First-principles data

LDA run on CuCaAs (P-6m2, hexagonal) finished: ΔHf = -0.82 eV atom⁻¹
GGA-PBEsol run on NbMoC2 (P-6m2) finished: volume per atom = 10.7 Å³/atom
evGW@r²SCAN run on ScSF (Pmmn, orthorhombic) finished: calculated energy band gap = 4.60 eV
LDA run on NbZr2Ge2 (P4/mbm, tetragonal) finished: electronic DOS in a window of about ±0.2 eV centered on the Fermi energy = 0.501 states/eV per atom
PET-OMAD-S (machine-learned potential) run on Ta2WSi2C5 (R3m, rhombohedral) (remark: without LO-TO splitting) finished: highest optical phonon frequency at Γ = 756 cm-1
r²SCAN+rVV10 run on PdCo3Ge4 (C2/m, monoclinic) finished: ΔHf = -0.11 eV atom⁻¹
vdW-DF-C09 run on Co2Nb2GeSi (Pmc2_1, orthorhombic) finished: electronic DOS in a window of about ±0.4 eV centered on the Fermi energy = 0.585 states/eV per atom
HSE run on Co (P4132), -3.6% biaxial strain in the (001) plane, other dimensions held finished: net magnetic moment μ = 1.87 μ_B/atom; vs measured: unstrained Co (phase not stated): saturation moment per atom 1.72 μB (saturation, low temperature)
GGA-PBEsol run on Ti5Pt6W (Cmmm, orthorhombic) finished: volume per atom = 15.0 Å³/atom
MACE-MPA-0 (machine-learned potential) run on Ba4Zr3O10 (I4/mmm) (remark: without LO-TO splitting) finished: highest optical phonon frequency at Γ = 702 cm-1
r²SCAN run on CsVCl6 (F-43m) (remark: doubtful) finished: electron band mass = 2.81 mₑ
r²SCAN run on Al3InRh4 (P4/mmm, tetragonal), -2% biaxial strain in the (001) plane finished: relative change in the (001) interplanar spacing = 3.139 %
r²SCAN run on Al2IrCoBe8 (P-4m2, tetragonal), at 3 GPa finished: mh* (harmonic average over directions) = 0.302 mₑ, median optical transition energy = 3.040 eV
MGGAC run on ZnHg2MgO4 (Pmm2, orthorhombic) finished: electronic DOS in a window of about ±0.2 eV centered on the Fermi energy = 0.088 states/eV per atom
HSE run on MnCs2F5 (P4/mmm, tetragonal), +1.5% biaxial strain in the (001) plane (remark: not the ground state) finished: net magnetic moment μ = 0.50 μ_B/atom
LDA run on SnZn2Ni3 (P-3m1, trigonal), +3.6% shear strain between [11-20] and [0001] finished: electronic DOS in a window of about ±0.2 eV centered on the Fermi energy = 0.511 states/eV per atom
LDA run on Ga5Te6 (C2/m, monoclinic) finished: volume per atom = 25.1 Å³/atom
r²SCAN run on TaZrK2O6 (Fm-3m, cubic), +1.5% biaxial strain in the (001) plane finished: electronic DOS in a window of about ±0.2 eV centered on the Fermi energy = 0.536 states/eV per atom, energy difference ΔE with respect to the unstrained lattice = 7.558 meV per atom, ⟨σ∥⟩ (tension positive) = 5.651 GPa
LDA run on Dy2O3 (P-3m1), on the lattice of Pm2O3 finished: electronic DOS in a window of about ±0.2 eV centered on the Fermi energy = 5.550 states/eV per atom, spin polarization near the Fermi level = -100 %, highest spin moment of any atom = 4.859 Bohr magnetons
r²SCAN run on wurtzite-stannite Cu2ZnGeS4 (Pmn21), -0.8% uniaxial strain along [010] finished: calculated minimum direct band gap = 0.922 eV; vs measured: unstrained Cu2ZnGeS4 (Pmn21): smallest direct gap 2.38 eV (300 K, electrolyte electroreflectance)
GGA-PBEsol run on AlRe4W (F-43m, cubic) (remark: without LO-TO splitting) finished: highest optical phonon frequency at Γ = 300 cm-1
EAM (force field) run on Ni6Pt2Fe (C2/m, monoclinic) finished: volume per atom = 11.5 Å³/atom
WC run on Pb3Ru4Mn (I4/mmm, tetragonal) finished: net magnetic moment μ = 0.00 μ_B/atom
r²SCAN+D3(BJ) run on TaBiTe4 (C2/m, monoclinic) (remark: doubtful: the result may have an error that comes from the set-up or the analysis) finished: avg. 1NN shell distance (Te site) = 2.881 Å